Computed values

strontium rhodium hydride (Sr2RhH2) [#139] / phonons alone in r2SCAN, at 300 K / electron MFP at 300 K from r²SCAN 7.2 nm
SrHgTeS [Cmc21] / vdW-DF-cx / mass density 6.47 g cm⁻³ / formation energy ΔE_cp relative to the most competing phases 105 meV atom⁻¹
rock-salt ZrC / DFT (r2SCAN) / formation energy from the elements -1.00 eV per atom; vs experiment: formation enthalpy = -47.7 kcal/mol (cubic)
ZnCN2 [#131], window: 120 400 / DFT-PBEsol / Raman shift of the strongest line from 120 to 400 cm⁻¹ 155 cm^-1 / Raman efficiency of the most intense line between 120 and 400 cm⁻¹ 43.9 10⁻⁹ per cm and steradian / combined scattering efficiency of all Raman peaks from 120 to 400 cm⁻¹ (longitudinal optical phonons omitted) 44.5 10⁻⁹ per cm and steradian / area fraction of the most intense Raman band in the 120–400 cm⁻¹ range among all bands above 50 cm⁻¹ (excluding longitudinal modes) 7 % / highest Γ-point phonon frequency without LO–TO splitting 2249 cm^-1
LaAu5 intermetallic [#216] / r2SCAN+rVV10 / formation energy from the elements -0.52 eV per atom
Na2H(OH) [#160] / DFT (r2SCAN) / high-frequency dielectric constant ε_∞ 2.35 / frequency of the lowest Γ-point optical mode 99 cm^-1 / highest zone-centre phonon wavenumber with the longitudinal-optical (LO) correction 3731 cm^-1
zirconium bromide (ZrBr4) [#13] / DFT (r2SCAN) / high-frequency dielectric constant ε_∞ 3.87
calcium nickel silicide (CaNi2Si2) [#139] / DFT (r2SCAN) / formation energy ΔE_cp relative to the most competing phases 146 meV atom⁻¹ / energy of cohesion 4.65 eV per atom / total DOS at the Fermi energy 0.46 per eV per atom
Ca3Mg3PdAl2 [P-62m] / DFT (LDA) / formation energy from the elements -0.32 eV per atom
silver zinc gallium telluride (AgZn2GaTe4) [#82] / r2SCAN+rVV10 / maximum eigenvalue of the hole effective-mass tensor 0.51 m_0 / vertical energy spacing from the valence band edge to the next band below 0.00 eV / closest approach in energy of the next band to the lowest conduction band in the vicinity of the CBM 1.32 eV / minimum energy spacing between the highest and second-highest valence bands near the band edge 0.00 eV / absolute CBM offset between spin channels 0.00 eV / depth of the highest opposite-spin valence state below the valence band maximum 0.00 eV
LaIrSiN [#129] / DFT (r2SCAN) / calculated band-gap energy 0.00 eV
BeTh(BO3)2 [#15] / hybrid DFT (HSE06) / calculated smallest direct band-gap energy E_g,dir 7.21 eV
lithium mercury oxide (LiHgO) [#12] / an independent-particle absorption spectrum (r2SCAN, shifted to HSE06's gap) / E(α = 1 μm⁻¹) 2.12 eV / electronic contribution to the relative permittivity at the independent-particle level 5.01 / long-wavelength birefringence in the independent-particle approximation 0.599 / independent-particle refractive index in the long-wavelength limit 2.24 / calculated blueshift of the optical absorption onset from the electronic band gap 0.00 eV
lithium scandium sulfide (LiScS2) [#166] / DFT (r2SCAN) / high-frequency dielectric constant ε_∞ 6.22
CsHfOF3 [#47] / r2SCAN+rVV10 / volume 18.4 A^3/atom
sulvanite-type Cu3TaSe4 / r2SCAN+rVV10 / static ε_r 7.1
ZrMoSi [Pnma] / r2SCAN, from the optical spectrum / plasma frequency of the conduction electrons 3.03 eV
lithium strontium phosphide (LiSrP) [#129] / hybrid DFT (HSE06) / calculated band-gap energy 1.51 eV
cesium gold fluoride (CsAuF3) [#139] / DD-RSH-CAM with spin-orbit coupling / calculated band-gap energy 2.12 eV
lanthanum germanide (LaGe) [#62] / r2SCAN+rVV10 / volume 26.6 A^3/atom; vs experiment: LaGe (Cmcm): volume = 26.46 Å³/atom (diffraction)
hafnium tantalum oxide (HfTa12O29) [#119] / DFT (r2SCAN) / width of the transparency window above the lowest plasmon 1.99 eV / width of the photon-energy interval showing hyperbolic behaviour 1.35 eV / C* 20 / CIE L* 37 / color coordinate a* 20 / b* value 0.00
KFeSe2 [I-4m2] / DFT (r2SCAN) / mass density 4.07 g cm⁻³ / formation energy ΔE_cp relative to the most competing phases 77 meV atom⁻¹ / energy of cohesion 3.50 eV per atom
Sr2BiSbO6 [#148] / DFT (r2SCAN) / calculated band-gap energy 2.76 eV
LiAu2I3 [Fmmm] / r2SCAN+rVV10 / total magnetic moment per atom 0.00 μB per atom
Na2Ca(CO3)2 [#148] / DFT (r2SCAN) / volume 11.9 A^3/atom; vs experiment: Na2Ca(CO3)2 (Pbca): volume = 12.20 Å³/atom (296 K, diffraction)
Th2Pd intermetallic [#140] / r2SCAN, from the optical spectrum / plasma frequency of the conduction electrons 3.89 eV
Y3Ru4Zn2Sn5 intermetallic [#71] / DFT (r2SCAN) / transport spin polarization (negative if minority spins dominate) 0.0 % / ω_p,min over all directions 2.41 eV / intraband plasma frequency maximised over crystal directions 4.50 eV / ρ × λ 17.8 10⁻¹⁶ Ω m² / resistivity times electron mean free path along the axis where the product is smallest 10.4 10⁻¹⁶ Ω m² / ρλ along the worst axis 29.5 10⁻¹⁶ Ω m²
RbZr2P3O12 [#198] / a learned potential, quasi-harmonic to first order, on a structure that the potential relaxed and DFT didn't / mean linear thermal expansivity at 300 K calculated with a machine-learned force field (MLFF) 0.4 10⁻⁶/K / average linear CTE (300–1000 K, MLIP) 1.5 10⁻⁶/K / average Grüneisen parameter at 300 K from a machine-learning potential 0.07 / MLIP-predicted isochoric thermal pressure coefficient at 300 K 0.13 MPa/K / a-axis CTE at 300 K (MLIP) 0.4 10⁻⁶/K / linear thermal expansion coefficient along the b axis at 300 K from a machine-learned potential 0.4 10⁻⁶/K; vs experiment: RbZr2P3O12 (rhombohedral, NaZr2(PO4)3 type, R-3c): linear thermal expansion coefficient = -0.36 10⁻⁶/K (293 to 1273 K, average linear coefficient)
GeSiHI [P3m1], start: HSE06 / GW (G0W0@HSE06) / calculated band-gap energy 2.33 eV
sodium zinc nickel oxide (Na2ZnNi3O8) [#12], temperature: 300 / Boltzmann equation in PET-MAD, on a structure that the potential relaxed and DFT didn't / off-diagonal share of the lattice thermal conductivity at 300 K in an MLIP-based BTE calculation 7 % / Γ_4ph/Γ_total of heat-carrying modes (300 K, BTE, ML potential) 12 % / phonon mean-free-path at a normalised accumulated thermal conductivity of 0.5 at 300 K (Peierls–Boltzmann equation, ML interatomic potential) 13.5 nm
BiMnTe2I [#160] / r2SCAN+rVV10 / electron band mass 0.45 m_0
MgIr2Ga intermetallic [#225] / a learned potential, quasi-harmonic to first order, on a structure that the potential relaxed and DFT didn't / axial thermal expansivity (1/c)(dc/dT) at 300 K from an ML potential 8.7 10⁻⁶/K